First-principles data

formula  space group  theory  result  measured
trigonal ScTiSbO₆  P312  r2SCAN meta-GGA  calculated lowest direct bandgap 3.21 eV  -
cubic Lu₃Sc₂Al₃O₁₂  Ia-3d  HSE06 hybrid DFT  calculated lowest direct bandgap 6.37 eV; calculated Eg (with SOC) 6.35 eV  -
Ca2(O2)F2  P-3m1  HSE06 hybrid DFT  calculated lowest direct bandgap 5.56 eV  -
tetragonal LiAgSe  P4/mmm  r2SCAN+D4  calculated lowest direct bandgap 0.60 eV  -
CaHgO2  C2/m  HSE06 hybrid DFT  calculated lowest direct bandgap 4.72 eV  -
rhombohedral AlSiS  R-3m  HSE06 hybrid DFT  calculated lowest direct bandgap 2.16 eV  -
triclinic Cu₄Ga₄Si₇P₁₂Se₄  P1  HSE06 hybrid DFT  calculated lowest direct bandgap 1.99 eV; calculated Eg (with SOC) 1.83 eV; mass per unit volume 3.91 g/cc; decomposition energy ΔEd (compound minus competing phases) 16 meV atom⁻¹  -
PtTiO4  P21/m  HSE06 hybrid DFT  calculated lowest direct bandgap 2.55 eV  -
HgNiO2  R-3m  r2SCAN+U  calculated lowest direct bandgap 1.43 eV; calculated Eg (with SOC) 1.43 eV  -
monoclinic Zn₂Be₃Si₅N₁₀  Pc  HSE06 hybrid DFT  calculated lowest direct bandgap 5.79 eV; mass per unit volume 4.01 g/cc; decomposition energy ΔEd (compound minus competing phases) 29 meV atom⁻¹  -
orthorhombic InGaP₂  Pmn2₁  HSE06 hybrid DFT  calculated lowest direct bandgap 1.73 eV; calculated Eg (with SOC) 1.72 eV; mass per unit volume 4.46 g/cc; decomposition energy ΔEd (compound minus competing phases) 33 meV atom⁻¹  Ga0.5In0.5P (alloy, F-43m): band gap = 1.9 eV (298 K, direct, disordered, lattice-matched to GaAs, spectroscopic ellipsometry), band gap = 1.9 eV (298 K, direct, random alloy (disordered Ga/In))
hexagonal Ba₃SiO  P6₃/m  HSE06 hybrid DFT  calculated lowest direct bandgap 1.13 eV; calculated Eg (with SOC) 1.11 eV  Ba3SiO (orthorhombic inverse perovskite, Pnma): band gap = 0.62 eV (ceramic, 300 K, diffuse reflectance)
monoclinic BiSbSe₄  Cm  HSE06 hybrid DFT  calculated lowest direct bandgap 1.26 eV  -
orthorhombic MoSi₂  Cccm  HSE06 hybrid DFT  calculated lowest direct bandgap 0.35 eV  -
Cs4Pb3Ge  P-43n  HSE06 hybrid DFT  calculated lowest direct bandgap 1.35 eV; calculated Eg (with SOC) 1.18 eV  -
rhombohedral TlYS₂  R-3m  HSE06 hybrid DFT  calculated lowest direct bandgap 3.27 eV; calculated Eg (with SOC) 1.94 eV  -
orthorhombic Cs₂Te₃  Pnma  HSE06 hybrid DFT  calculated lowest direct bandgap 1.44 eV; calculated Eg (with SOC) 1.37 eV; mass per unit volume 4.55 g/cc; decomposition energy ΔEd (compound minus competing phases) 6 meV atom⁻¹  -
orthorhombic Be₂PN₃  Pnma  r2SCAN meta-GGA  calculated lowest direct bandgap 5.40 eV  -
Cs2CdZnAu2Te4  C222  r2SCANh  calculated lowest direct bandgap 2.96 eV; calculated Eg (with SOC) 2.32 eV; mass per unit volume 6.14 g/cc; decomposition energy ΔEd (compound minus competing phases) 14 meV atom⁻¹  -
trigonal CuZn₂Te₂I  P3m1  HSEsol  calculated lowest direct bandgap 2.20 eV; mass per unit volume 5.75 g/cc; decomposition energy ΔEd (compound minus competing phases) 15 meV atom⁻¹  -
monoclinic Ca₂V₂O₇  P2₁/c  r2SCAN+U  calculated lowest direct bandgap 3.92 eV  Ca2V2O7 (P-1): band gap = 2.67 eV (powder, UV-visible absorption edge)
cubic Na₃B₇O₁₂  F-43c  r2SCAN meta-GGA  calculated lowest direct bandgap 5.19 eV  -
orthorhombic CaTa₂O₆  Pmn2₁  r2SCANh  calculated lowest direct bandgap 4.09 eV; calculated Eg (with SOC) 3.93 eV; mass per unit volume 7.16 g/cc; decomposition energy ΔEd (compound minus competing phases) 69 meV atom⁻¹  CaTa2O6 (phase not stated): band gap = 4.0 eV
monoclinic Rb₃Ba₂W₂O₈(AsO₄)  P2₁  r2SCAN0  calculated lowest direct bandgap 6.33 eV; mass per unit volume 4.64 g/cc  -
trigonal SiBCP  P3m1  HSE06 hybrid DFT  calculated lowest direct bandgap 3.44 eV  -
AsP  Cmc21  r2SCAN+D4  calculated lowest direct bandgap 0.17 eV  AsP (alloy, Cmce): band gap = 0.23 eV (FTIR absorption)
SnGeSi2  I-42d  HSE06 hybrid DFT  calculated lowest direct bandgap 1.19 eV  -
trigonal Pt₂SnO₆  P-31m  HSE06 hybrid DFT  calculated lowest direct bandgap 2.11 eV  -
orthorhombic LaTa₃O₉  Pnma  HSE06 hybrid DFT  calculated lowest direct bandgap 4.36 eV; mass per unit volume 8.68 g/cc; decomposition energy ΔEd (compound minus competing phases) 11 meV atom⁻¹  -
rhombohedral Mg₄GeO₆  R-3m  HSE06 hybrid DFT  calculated lowest direct bandgap 5.22 eV; calculated Eg (with SOC) 5.22 eV; mass per unit volume 3.87 g/cc; decomposition energy ΔEd (compound minus competing phases) 103 meV atom⁻¹  -
half-Heusler ZrNiGe  F-43m  HSE06 hybrid DFT  calculated lowest direct bandgap 1.42 eV  -
BaSrTh2V4O12  Pm  r2SCAN+U  calculated lowest direct bandgap 1.17 eV  -